Calculated properties

Calculations on Mo2S3Te (space group Imm2) (+1.5% biaxial strain in the (010) plane) with PBE+D3(BJ) yield a lattice parameter a of 3.282 Å, a length of lattice vector b of 25.25 Å, a cell parameter along the c axis of 5.649 Å, a crystal density of 5.898 g/cc, an average nearest-neighbor distance of 2.460 Å and a minimum first-shell distance around Te of 2.695 Å.
Calculations on MgTb2Mn2 (space group #127) with GGA-PBE yield a lattice parameter a of 7.605 Å and a cell parameter along the c axis of 3.899 Å.
With GGA-PBE, we obtain for TiMoCoAl (space group Pmmm) (+1.5% biaxial strain in the (010) plane) a lattice parameter a of 3.253 Å, a length of lattice vector b of 4.038 Å, a cell parameter along the c axis of 4.348 Å, a crystal density of 6.679 g/cc, an average nearest-neighbor distance of 2.593 Å and a minimum first-shell distance around Co of 2.593 Å.
With GGA-PBE, we obtain for KSrVO4 (space group Pnma) (+1.5% biaxial strain in the (100) plane) a lattice parameter a of 7.475 Å, a length of lattice vector b of 6.018 Å, a cell parameter along the c axis of 10.23 Å, a crystal density of 3.488 g/cc, an average nearest-neighbor distance of 1.969 Å and a minimum first-shell distance around Sr of 2.606 Å. In the lab, KSrVO4 (Pnma) shows a = 7.4, b = 5.812, c = 9.961 Å (diffraction, on the paper's own axes).
Calculations on ordered SrZr0.5Ti0.5O3 (space group #38) (started as Amm2) with GGA-PBE yield a lattice parameter a of 8.008 Å, a length of lattice vector b of 5.796 Å, a cell parameter along the c axis of 5.881 Å, a crystal density of 4.993 g/cc, an average nearest-neighbor distance of 2.071 Å and a closest interatomic contact involving titanium of 1.845 Å.
Calculations on ordered Ge0.5Si0.5C (space group #156) (+2% biaxial strain in the (0001) plane) with GGA-PBEsol yield a lattice parameter a of 3.213 Å, a cell parameter along the c axis of 10.29 Å, a crystal density of 4.505 g/cc, an average nearest-neighbor distance of 1.929 Å, a minimum first-shell distance around Ge of 1.972 Å and a d_max from Ge to its first coordination shell of 1.998 Å.
Calculations on NbW3Se8 (space group #25) with PBE+D3(BJ) yield a lattice parameter a of 3.317 Å, a length of lattice vector b of 12.65 Å, a cell parameter along the c axis of 5.747 Å, a crystal density of 8.785 g/cc, an average nearest-neighbor distance of 2.542 Å and a minimum first-shell distance around Nb of 2.567 Å.
Calculations on KAgBr2 (space group #164) (at 1 GPa) with r²SCAN yield a lattice parameter a of 4.239 Å, a cell parameter along the c axis of 7.288 Å, a crystal density of 4.490 g/cc, an average nearest-neighbor distance of 2.981 Å, a minimum first-shell distance around K of 3.213 Å and a d_max from K to its first coordination shell of 3.644 Å.
Calculations on ordered W0.25Mo0.75Te2 (space group #44) (at 4.5 GPa) with r²SCAN+rVV10 yield a lattice parameter a of 3.480 Å, a length of lattice vector b of 27.00 Å, a cell parameter along the c axis of 6.029 Å, a crystal density of 8.748 g/cc, an average nearest-neighbor distance of 2.701 Å and a minimum first-shell distance around W of 2.702 Å.
With r²SCAN, we obtain for Ni3Pd3In2 (space group #160) (at 3 GPa) a lattice parameter a of 4.312 Å, a cell parameter along the c axis of 21.24 Å, a crystal density of 10.56 g/cc, an average nearest-neighbor distance of 2.549 Å and a Pd-site bond length averaged over the 8 nearest neighbours of 2.690 Å.
With PBE+U, we obtain for RbCuVO4 (space group P31c) a lattice parameter a of 5.534 Å and a cell parameter along the c axis of 9.583 Å.
Calculations on monoclinic WO3 (space group #14) with GGA-PBE yield a lattice parameter a of 7.715 Å, a length of lattice vector b of 7.563 Å, a cell parameter along the c axis of 7.838 Å, a crystal density of 6.734 g/cc, an average nearest-neighbor distance of 1.812 Å and a lattice parameter β (conventional cell) of 90.07 degrees. As measured, it has a = 7.297, b = 7.528, c = 7.68 Å (monoclinic, powder, P21/n setting, XRD Rietveld refinement, on the paper's own axes) and a density of 7.16 g/cm³ (specific gravity).